compound	space group	measured	method	calculated band-gap energy [eV]
CoBi3	P2_1/c, #14	CoBi3 (Pnma): band gap = 0 eV (a metal, no gap)	DFT-r2SCAN	0.00
ZnAl2TiN4	Pc, #7	-	DFT-r2SCAN	3.36